First-principles data

SbGaO₂Se (P4mm, #99), +0.75% biaxial strain in the (001) plane by r²SCAN => photon energy at which the absorption coefficient reaches 10 μm⁻¹ 2.518 eV, reflectivity R(λ = 589 nm) 30.59 %, refractive index n (λ = 589 nm) 3.470, extinction coefficient at 589 nm 0.127, refractive index n (λ = 193 nm) 1.818, extinction coefficient at 193 nm 1.840
MgGeIn₂O₅ (P3m1, #156) by rev-vdW-DF2 => calculated band-gap energy 0.95 eV
B2 NiHf (Pm3̄m, #221) by LDA => bulk modulus B 177 GPa
Co₂Mg₃ (P3̄m1, #164) by PBEsol+DMFT => long-time d-shell moment in the paramagnet (maximum over sites) 0.542 Bohr magnetons, highest instantaneous on-site magnetic moment of the d electrons 1.364 Bohr magnetons, quasiparticle mass renormalization 2.001
Mg₃Hg₃Se₅Te (P3m1, #156) by MACE-MPA-0 (machine-learned potential) (remark: without LO-TO splitting) => highest phonon wavenumber at q = 0 (without LO–TO splitting) 275 cm^-1
Ba₂Ir₂Al₇Cd (P2/m, #10) by HSE => atomic volume 22.1 Å^3/atom
C₆Br₆ (P2₁/c, #14), on the lattice of C6I6 by GW (G0W0@r2SCAN) => calculated band-gap energy 5.29 eV
delafossite AgInO₂ (R3̄m, #166), -2% biaxial strain in the (11-20) plane by PET-OMAD-S+D3(BJ) (machine-learned potential) => E(ε) − E(0) 9.653 meV/atom, average of the two in-plane principal stresses (tension taken as positive) -5.413 GPa
YAsSb (P4/nmm) by PET-OMat-S (machine-learned potential) => elastic stiffness coefficient c11 120.4 GPa, elastic stiffness coefficient c12 75.72 GPa, elastic stiffness coefficient c13 30.14 GPa, elastic stiffness coefficient c33 106.3 GPa, elastic stiffness coefficient c44 -6.27 GPa, maximum zone-centre vibrational frequency of the computational cell 162.0 cm^-1
NbSnPtSe₆ (R3, #146), at 1 GPa by MVS => DOS within ~0.2 eV of E_F 0.403 states/eV per atom
chalcopyrite AgAlSe₂ by PET-OMat-S (machine-learned potential) => atomic volume 25.3 Å^3/atom; vs expt.: volume 23.83 Å³/atom (diffraction)
Pb3CGe2 (P-4m2) by r²SCAN => atomic volume 27.2 Å^3/atom
RuIr₆Ni (P4/mmm, #123) by SevenNet-0 (machine-learned potential) => E_f 0.02 eV/atom
C₅H₅BO₄ (P2₁/c, #14) by GW (G0W0@r2SCAN) => calculated minimum direct band gap 5.329 eV
W₃SnSe₈ (P6̄m2, #187) by r2SCAN-L (remark: doubtful: it includes the strain energy of another functional's geometry) => E_f -0.38 eV/atom
La₂PdZnSb₂O₂ (P4̄m2, #115) by r²SCAN => DOS within ~0.2 eV of E_F 0.258 states/eV per atom
Hf₂Mo (C2/m, #12) by GGA-PBEsol => bulk modulus B 142 GPa
Y₂InGaAl₃As₇ (Cm, #8) by GW (G0W0@r2SCAN) => calculated band-gap energy 1.78 eV
CsCl-type RuGa, +1.5% biaxial strain in the (001) plane, other dimensions held by GGA-PBEsol => DOS within ~0.2 eV of E_F 0.910 states/eV per atom, average electron speed at the Fermi level 4.777 10⁵ m/s, E(ε) − E(0) 8.605 meV/atom, average of the two in-plane principal stresses (tension taken as positive) 7.022 GPa
SbNS2Cl6 (Immm) by HSE06+D3 => calculated minimum direct band gap 3.043 eV, hole eff. mass (directional harmonic avg.) 1.598 m_e
Mn₄NiC₂As (P6̄m2, #187), -0.8% biaxial strain in the (11-20) plane by mBEEF => DOS within ~0.2 eV of E_F 0.502 states/eV per atom, degree of spin polarisation around E_F -51.16 %, highest spin magnetic moment among all atomic sites 2.633 Bohr magnetons
MoCr₂C (Cmcm, #63) by PET-OMat-S (machine-learned potential) => atomic volume 10.6 Å^3/atom
Ir₈Si (I4/mmm, #139) by GGA-PBEsol => DOS within ~0.2 eV of E_F 1.114 states/eV per atom, G_Hill 132.7 GPa, Hill-averaged Young's modulus 354.0 GPa, elastic stiffness coefficient c11 592.0 GPa, elastic stiffness coefficient c12 224.3 GPa, elastic stiffness coefficient c13 259.0 GPa
Li₂Ti₇Nb₆O₃₀ (P3, #143), -1.5% uniaxial strain along [1-100] by HSE => calculated minimum direct band gap 3.994 eV, E(ε) − E(0) 1.180 meV/atom, uniaxial normal stress (compression negative) -2.488 GPa
AuAg (I4₁/amd, #141), started as I41/amd by r²SCAN => atomic volume 17.4 Å^3/atom
TaW₄MoAs₆ (P3m1, #156), -0.8% uniaxial strain along [0001] by r²SCAN => atomic volume 17.7 Å^3/atom
Ti2Cr (I4/mmm), +3% biaxial strain in the (001) plane by SCAN => atomic volume 15.3 Å^3/atom
TiCo3Al2 (P4/mmm) by MACE-MPA-0 (machine-learned potential) => elastic stiffness coefficient c44 113.8 GPa, ν (Hill average) 0.284, aggregate compressional wave velocity V_P 6.761 km s⁻¹, polycrystalline shear wave velocity 3.715 km s⁻¹, elastic-constant Debye temperature T_D 536.0 K
cubic Laves phase LaAl₂ by GGA-PBEsol => bulk modulus B 72 GPa; vs expt.: bulk modulus 69 GPa
Sc₂InSbO₆ (R3, #146) by GGA-PBEsol => bulk modulus B 141 GPa
VPt₄ (C2/m, #12) by r²SCAN => DOS within ~0.4 eV of E_F 1.094 states/eV per atom, maximum zone-centre vibrational frequency of the computational cell 198.2 cm^-1
NbW₇ (P4/mmm, #123), +3.6% uniaxial strain along [110] by GGA-PBEsol => calculated band-gap energy 0.00 eV